DFT results

Task: estimate the DFT-HSE06 result for wolframite-type scandium tantalate (under uniaxial strain of +3% in the [001] direction).
Answer: calculated bandgap energy 5.59 eV

Task: estimate the PET-OMat-S (machine-learned potential) result for PdNiSi2 in Pmn21.
Answer: lowest Γ-point phonon frequency excluding acoustic modes (imaginary reported as negative) 101.2 1/cm

Q: What does PET-OMat-S+D3(BJ) (machine-learned potential) give for demicheleite-(Cl) (bismuth sulfochloride) (+1.5% isotropic strain within the (001) plane)?
A: The cell volume per atom is 25.5 Å³ per atom.
In experiments on unstrained BiSCl (Pnma), the volume is 25.33 Å³/atom (diffraction).

Q: What does DFT (LDA) give for tetragonal water in P42nm (under uniaxial strain of +3.6% in the [001] direction)?
A: The cell volume per atom is 5.3 Å³ per atom.
In experiments on unstrained H2O (R-3), the volume is 8.45 Å³/atom (diffraction).

Q: What does TPSS give for Sr2HfZrO6 in P4/mmm (remark: doubtful: it includes the strain energy of another functional's geometry)?
A: The ΔEf is -3.38 eV/atom.

Task: estimate the r2SCAN+rVV10 result for hexagonal VWS2Se2 in P-6m2 (under 2 GPa).
Answer: average DOS within approximately ±0.2 eV of the Fermi level 0.072 states/eV per atom, DOS spin polarization near EF -44.67 % and largest local magnetic moment (spin contribution) 1.022 μB

Task: estimate the rSCAN result for monoclinic TaNbSe3 in P21/m.
Answer: average DOS within approximately ±0.2 eV of the Fermi level 0.397 states/eV per atom

Task: estimate the PBE+D3(BJ) result for orthorhombic WMo3S8 in Imm2 (-1% isotropic strain within the (010) plane) (remark: doubtful).
Answer: average electron effective mass 0.53 m_e

Task: estimate the DFT-r2SCAN result for tetragonal FePb2SbO6 in P4/mmm (under 4 GPa).
Answer: cell volume per atom 12.5 Å³ per atom

Task: estimate the DFT-PBE result for trigonal Te in P3121.
Answer: calculated bandgap energy 0.18 eV
Measurements on it find a band gap of 0.34 eV (bulk).

Task: estimate the DFT-PBE result for cubic In3GaP4 in P-43m.
Answer: cell volume per atom 25.0 Å³ per atom

Task: estimate the DFT-PBE result for trigonal In2Ga3AlSb6 in P3m1 (sheared by +3% between the [1-100] and [11-20] axes).
Answer: mean distance to the closest neighbouring atom 2.716 Å, shortest Ga nearest-neighbour distance 2.685 Å and maximum first-shell bond length around gallium 2.752 Å